compound	space group	system	functional	remark	result	lab value
ordered W$_{0.5}$Mo$_{0.5}$S$_{2}$	P$\bar{6}$m2, #187	+1% uniaxial strain along [11-20]	GW (G0W0@PBE)	-	theoretical band gap 1.3 eV	unstrained W0.5Mo0.5S2 (alloy, P63/mmc): band gap 1.4 eV (photoluminescence at ambient conditions)
CaCO3	R-3c	at 5 GPa	PBE0@PBE	-	theoretical band gap 8.1 eV	-
BaCO$_{3}$	R3m, #160	-	DFT (PBEsol)	-	total energy with respect to the P63/mmc structure -70.84 meV/atom	-
BiSbTe$_{3}$	P3m1, #156	at 2 GPa	r²SCAN+D3(BJ)	-	lattice constant a 4.287 Å; unit-cell edge length c 30.16 Å; ρ$_{calc}$ 7.403 g/cc; average distance from each atom to its closest neighbor 3.040 Å; shortest Sb nearest-neighbour distance 2.987 Å; distance from antimony to the furthest atom in its first coordination sphere 3.138 Å	-
TiSnSr$_{3}$O$_{7}$	I4mm, #107	-	rigid-ion Morse (force field)	-	min. optical phonon freq. at Γ (imag. as negative) 78.73 cm⁻¹	-
Pt$_{2}$HfSe$_{6}$	P$\bar{3}$m1, #164	-0.5% uniaxial strain along [1-100]	DFT-LDA	-	electronic density of states near the Fermi level (within about 0.2 eV) 0.144 states/eV per atom	-
ordered Sn$_{0.5}$Ge$_{0.5}$O	P4/nmm, #129	-1.5% biaxial strain in the (001) plane	HSE06@PBE	-	theoretical band gap 1.1 eV	-
TiSi$_{2}$O$_{6}$	C2, #5	-0.5% biaxial strain in the (100) plane	rigid-ion Morse (force field)	-	mean atomic volume 14 Å^3/atom	-
ZnMg$_{2}$O$_{3}$	P$\bar{3}$m1, #164	-0.5% uniaxial strain along [0001]	DFT (PBE)	-	mean atomic volume 10 Å^3/atom	-
AuNa$_{5}$O$_{2}$S	P4/mmm, #123	-1.6% biaxial strain in the (001) plane	DFT (PBE)	-	theoretical band gap 2.0 eV	-
cubic perovskite TiBaO$_{3}$	-	+3% uniaxial strain along [001]	DFT (PBE)	-	CBM effective mass 0.60 m_e	TiBaO3 (P4mm): electron mass 6.5 m_e (n-type)
ZrVN2	P4/mmm	-	DFT-LDA	doubtful: it includes the strain energy of another functional's geometry	formation energy -1.6 eV atom⁻¹	-
Hf3Nb4C3N4	Cm	-0.5% uniaxial strain along [010]	DFT (PBEsol)	-	electronic density of states near the Fermi level (within about 0.4 eV) 0.335 states/eV per atom; strain energy per atom 0.391 meV/atom; uniaxial stress (tension positive) -2.139 GPa	-
ZnN$_{2}$O$_{6}$	Pa$\bar{3}$, #205	+3% uniaxial strain along [111], other dimensions held	DFT (PBEsol)	-	CBM effective mass 5.85 m_e	-
NbCrS$_{2}$O$_{10}$	P4, #75	-	SevenNet-0 (machine-learned potential)	-	single-crystal elastic constant C44 35.52 GPa	-
ordered Ta$_{0.25}$Nb$_{0.75}$P	C2, #5	+1.5% biaxial strain in the (001) plane	r²SCAN+D3(BJ)-ATM	-	mean atomic volume 16 Å^3/atom	-
Cd$_{3}$SSe$_{2}$	P$\bar{3}$m1, #164	-	CHGNet 0.3.0 (machine-learned potential)	-	min. optical phonon freq. at Γ (imag. as negative) -109.8 cm⁻¹	-
ordered Hf$_{0.5}$Zr$_{0.5}$SeTe	P2/m, #10	-	rev-vdW-DF2	-	average nearest-neighbor distance at the 6-coordinate Zr site 2.768 Å	-
ordered YIn$_{0.5}$Ga$_{0.5}$O$_{3}$	R3, #146	at 16 GPa	DFT (r2SCAN)	-	mean atomic volume 12 Å^3/atom	-
face-centered cubic Co	-	-	WC	-	mean atomic volume 10 Å^3/atom	volume 11.13 Å³/atom (diffraction)
MnGa4	Im-3m	+1.2% biaxial strain in the (001) plane	DFT (PBE)	doubtful	electronic density of states near the Fermi level (within about 0.4 eV) 0.350 states/eV per atom	-
ZrO$_{2}$	C2/m, #12	-	DFT (r2SCAN)	-	ρ$_{calc}$ 4.584 g/cc; average distance from each atom to its closest neighbor 2.008 Å; lattice constant a 13.27 Å; unit-cell parameter b 3.987 Å; unit-cell edge length c 7.063 Å; lattice parameter β (conventional cell) 107.2 deg	ZrO2 (phase not stated): density 6.1 g/cm³ (ceramic, hot isostatically pressed)
SnW$_{2}$S$_{6}$	P3m1, #156	-	DFT-LDA	-	mean atomic volume 18 Å^3/atom	-
ordered Hg$_{0.5}$Cd$_{0.5}$Se$_{0.5}$Te$_{0.5}$	P4/mmm, #123	-	DFT-LDA	doubtful	average Fermi velocity 7.218 10⁵ m/s	-
LaRbSi$_{4}$	Pmmm, #47	-	PET-OMat-S (machine-learned potential)	without LO-TO splitting	ω$_{max}$(Γ) 459 cm⁻¹	-
Ni$_{6}$YCeB$_{4}$	P6/mmm, #191	-	DFT (PBEsol)	-	mean atomic volume 11 Å^3/atom	-
BiInPt$_{6}$	P4/mmm, #123	+0.75% uniaxial strain along [001]	DFT (PBE)	-	mean atomic volume 17 Å^3/atom	-
P$_{2}$S$_{5}$	Fdd2, #43	-	DFT-LDA	-	theoretical smallest direct gap 1.467 eV	-
Ti$_{3}$WO$_{8}$	Cm, #8	-1.6% biaxial strain in the (001) plane	MACE-MPA-0 (machine-learned potential)	-	strain energy per atom 3.856 meV/atom; direction-averaged in-plane stress σ$_{ip}$ (positive for tension) -3.138 GPa	-
ZnAu$_{5}$Pt$_{6}$	P$\bar{6}$m2, #187	-	DFT (PBEsol)	-	mean atomic volume 16 Å^3/atom	-
tetragonal spinel Mn$_{3}$O$_{4}$	-	-	DFT (r2SCAN)	not the ground state	net magnetization 1.9 μB/atom	saturation moment per atom 0.264 μB (body-centred tetragonal)
ordered Hf$_{0.25}$Ti$_{0.75}$O$_{2}$	Immm, #71	+2.25% biaxial strain in the (001) plane, other dimensions held	DFT (PBEsol)	-	average distance from each atom to its closest neighbor 1.984 Å; shortest O nearest-neighbour distance 1.973 Å; distance from oxygen to the furthest atom in its first coordination sphere 2.090 Å	-